compound	symmetry	system	method	remark	result	lab value
ZrIrSb	F-43m	-	MN15-L	-	effective mass of electrons 0.67 m0	-
CdZn3Se4	R3m	+2.4% biaxial strain in the (11-20) plane	GW (G0W0@r2SCAN)	-	calculated E_g 1.72 eV	CdZn3Se4 (alloy, F-43m): band gap = 2.46 eV (film, 15 K, photoluminescence)
NiO2F2	P-1	+2.4% uniaxial strain along [010]	vdW-DF	-	calculated minimum direct energy gap 0.698 eV	-
BaCu2AlS4	I-42m	-	optB88-vdW	-	density of electronic states g(E) within roughly 0.2 eV on either side of the Fermi level 0.481 states/eV per atom	-
Ti4Cu	I4/mmm	-	r2SCAN+SOC	-	density of electronic states g(E) within roughly 0.2 eV on either side of the Fermi level 1.095 states/eV per atom	-
Hf2MoN3	Immm	-	PET-OMAD-S (machine-learned potential)	-	VRH shear modulus G 122.9 GPa; modulus of elasticity (Hill average) 317.6 GPa; Poisson's ratio (Voigt–Reuss–Hill average) 0.292; longitudinal wave speed c_L in a polycrystal 5.772 km s⁻¹; aggregate shear-wave velocity V_S 3.130 km s⁻¹; θ_D from the mean sound velocity 468.7 K	-
HfPtPdAu	I-4m2	-	DFT-PBEsol	-	density of electronic states g(E) within roughly 0.2 eV on either side of the Fermi level 0.284 states/eV per atom; avg. Fermi velocity v_F 6.653 10⁵ m/s; VRH shear modulus G 87.28 GPa; modulus of elasticity (Hill average) 230.4 GPa; C11 283.9 GPa; C12 179.0 GPa	-
TaNbCS2	C2/m	-	DFT-r2SCAN	doubtful: it includes the strain energy of another functional's geometry	formation enthalpy -1.08 eV per atom	-
KRbIn2As2O	Cm	-	PET-MAD-S 1.6 (machine-learned potential)	-	lowest optical phonon frequency at Γ (imaginary shown as negative) 68.13 cm-1	-
Ag2PbGeS2Se2	C2	-	DFT-HSE06	-	calculated minimum direct energy gap 2.374 eV; directionally averaged hole effective mass (harmonic mean) 0.655 m0	-
Mo2VC2	R-3m	-	rev-vdW-DF2	-	calculated E_g 0.00 eV	-
BaLaRh2Ge2	P4mm	-	DFT (LDA)	-	density of electronic states g(E) within roughly 0.2 eV on either side of the Fermi level 0.628 states/eV per atom	-
NbW2MoC4	Cmm2	-	DFT-PBEsol	-	density of electronic states g(E) within roughly 0.2 eV on either side of the Fermi level 0.373 states/eV per atom; VRH shear modulus G 229.8 GPa; modulus of elasticity (Hill average) 569.7 GPa; Poisson's ratio (Voigt–Reuss–Hill average) 0.240; longitudinal wave speed c_L in a polycrystal 7.492 km s⁻¹; aggregate shear-wave velocity V_S 4.384 km s⁻¹	-
TiTaMnNi	F-43m	-1% biaxial strain parallel to (001)	DFT-r2SCAN	-	density ρ 10.47 g/cc; mean nearest-neighbour distance 2.603 Å; shortest Ti–X distance (X in the first shell) 2.603 Å; longest Ti–neighbour distance in the first coordination sphere 2.603 Å; out-of-plane strain ε_⊥ for the (001) orientation 1.240 %	-
Cs3RbNa2P2	P3m1	-	DFT-r2SCAN	-	mean atomic volume 37.9 Å³/atom	-
V4SiTe8	F-43m	-	DFT-PBEsol	-	lowest optical phonon frequency at Γ (imaginary shown as negative) 69.56 cm-1	-
LiFeZrSnO6	R3	-	WC	not the ground state; doubtful: it includes the strain energy of another functional's geometry	formation enthalpy -2.09 eV per atom	-
VCo3Al2	P4/mmm	+2.4% axial strain in the [001] direction	DFT-r2SCAN	-	density of electronic states g(E) within roughly 0.2 eV on either side of the Fermi level 0.550 states/eV per atom; spin polarisation near the Fermi level 73.47 %; largest local spin magnetic moment μ_spin 1.065 μ_B; elastic strain energy 2.872 meV/atom; longitudinal stress in uniaxial tension (+) or compression (−) 3.760 GPa	-
TaMo4N5	Amm2	-	DFT-PBEsol	without LO-TO splitting	highest-frequency Γ mode without LO–TO splitting 611 cm-1	-
LiK2AgO2	I4/mmm	-	DFT-PBEsol	-	effective mass of electrons 1.01 m0	-
Cd2Pb2SSe3	P3m1	-	WC	-	directionally averaged hole effective mass (harmonic mean) 0.701 m0	-
cotunnite hafnium dioxide	-	-3% axial strain in the [010] direction	DFT-r2SCAN	without LO-TO splitting	highest-frequency Γ mode without LO–TO splitting 715 cm-1	unstrained HfO2 (monoclinic, P21/c): highest zone-centre phonon = 774 cm⁻¹ (highest Raman-active mode, Raman spectroscopy)
Zr2GaC	R3m	-	r2SCAN+SOC	-	calculated E_g 0.00 eV	-
GaAl3N3Sb	Cm	-	PET-MAD-S 1.6 (machine-learned potential)	-	mean atomic volume 16.0 Å³/atom	-